| Formula | Symmetry | measured | Theory | Result |
|---|---|---|---|---|
| LaMgZn2 | #225 | - | PBE | bulk modulus B_0 53 GPa |
| K3CuO3 | P63/m | - | r2SCAN | density 2.75 g/cm^3; formation energy with respect to competing phases 62 meV per atom; cohesive energy per atom 3.31 eV per atom |
| CoFeS4 | #14 | - | r2SCAN+rVV10 | total magnetic moment per atom 0.17 μB/atom |
| Ag3AsCl6 | P21/m | - | r2SCAN | total magnetic moment per atom 0.00 μB/atom |
| Li6BN3 | #176 | - | HSE06 | calculated energy gap 3.81 eV |
| Ca2Ni4Zn13 | #160 | - | r2SCAN | formation energy from the elements -0.27 eV per atom |
| NiWO4 | #84 | NiWO4 (P2/c): formation enthalpy = -270.9 kcal/mol (298 K) | PBE | formation energy from the elements -1.61 eV per atom |
| K2AgCuF6 | #225 | - | HSE06 | formation energy from the elements -2.07 eV per atom |
| LiSO3F | #12 | - | r2SCAN+rVV10 | density 2.41 g/cm^3; formation energy with respect to competing phases -33 meV per atom; cohesive energy per atom 4.31 eV per atom |
| BaOs4Sb12 | Im-3 | - | r2SCAN+rVV10 | density 9.53 g/cm^3; formation energy with respect to competing phases -28 meV per atom; cohesive energy per atom 4.36 eV per atom; DOS at the Fermi level 0.73 per eV per atom |
| LaAg2O4 | #88 | - | r2SCAN | mean atomic volume 13.9 Å^3/atom |
| SrCaI3 | Cmc21 | - | r2SCAN+rVV10 | density 4.53 g/cm^3; formation energy with respect to competing phases 66 meV per atom; cohesive energy per atom 3.36 eV per atom |
| BaV2F6 | #194 | - | r2SCAN+U | total magnetic moment per atom 0.00 μB/atom |
| ScOI | #59 | - | r2SCAN+rVV10 | formation energy from the elements -2.81 eV per atom |
| Ca4MnO5 | #166 | - | r2SCAN+U | calculated energy gap 3.02 eV |
| Rb2NbF6 | #164 | volume = 17.03 Å³/atom (293 K, diffraction) | r2SCAN | mean atomic volume 16.8 Å^3/atom |